HSE06 run on MgCdGe2P4 (space group I-4, No. 82) finished: theoretical minimum vertical band gap = 2.196 eV
HSE06 run on ZrSi2O6 (space group Cm, No. 8), lattice parameters set to ZrTi2O6 values finished: theoretical minimum vertical band gap = 4.816 eV
HSE06 run on GaB2P3 (space group P3m1, No. 156) finished: theoretical minimum vertical band gap = 2.071 eV, harmonic mean of the directional hole effective masses = 0.283 mₑ
HSE06 run on cubic antiperovskite Ca3GeO (space group Pm-3m), at 2 GPa finished: theoretical minimum vertical band gap = 0.486 eV [lab value: Ca3GeO (Imma) at ambient pressure: band gap = 0.8 eV (powder, diffuse reflectance)]
DD-r²SCANH run on CsAgBr2 (space group P4/nmm, No. 129) finished: theoretical minimum vertical band gap = 5.065 eV
LDA run on ZrSn2S3Se3 (space group P3m1, No. 156), uniaxial strain ∥ [11-20]: +1.5% finished: theoretical minimum vertical band gap = 0.983 eV
revTPSS run on CsYCdSe3 (space group Cmcm, No. 63) finished: theoretical minimum vertical band gap = 2.349 eV [lab value: optical gap = 2.54 eV (for light along the 11.1 Å axis, at an unstated temperature, by optical absorption, on a single crystal)]
BEEF-vdW run on SrLuAgSe3 (space group Cmcm, No. 63) finished: theoretical minimum vertical band gap = 1.830 eV
HSE06 run on GaAl3As2PSb (space group Pm, No. 6) finished: theoretical minimum vertical band gap = 0.947 eV
HSE12s run on enargite (Cu3AsS4), -0.5% isotropic strain within the (100) plane finished: theoretical minimum vertical band gap = 1.686 eV, E(ε) − E(0) = 0.387 meV atom⁻¹, average of the two in-plane principal stresses (tension taken as positive) = -0.677 GPa [lab value: unstrained Cu3AsS4 (Pmn21): smallest direct gap = 1.44 eV (optical and photocurrent spectra)]
HSE06+D3 run on InGa3Te3S (space group P3m1, No. 156), at a pressure of 1.5 GPa finished: theoretical minimum vertical band gap = 1.239 eV
GW (G0W0 from HSE06) run on chalcopyrite ZnSnAs2, -2.4% uniaxial deformation along [001], cell otherwise fixed finished: theoretical minimum vertical band gap = 0.836 eV [lab value: unstrained ZnSnAs2 (I-42d): band gap = 0.7 eV (polycrystal, thermal gap from Arrhenius slope of high-temperature conductivity)]
HSE06 run on Mg2Pb2SnS5 (space group R3m, No. 160), at a pressure of 2 GPa finished: theoretical minimum vertical band gap = 1.166 eV
HSE06 run on MgAg2SiSe4 (space group I-42m, No. 121), uniaxial strain ∥ [001]: +3% finished: theoretical minimum vertical band gap = 1.821 eV, E(ε) − E(0) = 2.429 meV atom⁻¹, tension-positive uniaxial stress = 1.055 GPa
LAK run on KNa2BiO4 (space group I-42m, No. 121) finished: theoretical minimum vertical band gap = 2.040 eV
HISS run on InGa4As2Sb3 (space group Imm2, No. 44), +1% isotropic strain within the (001) plane finished: theoretical minimum vertical band gap = 0.807 eV, E(ε) − E(0) = 1.750 meV atom⁻¹, average of the two in-plane principal stresses (tension taken as positive) = 1.028 GPa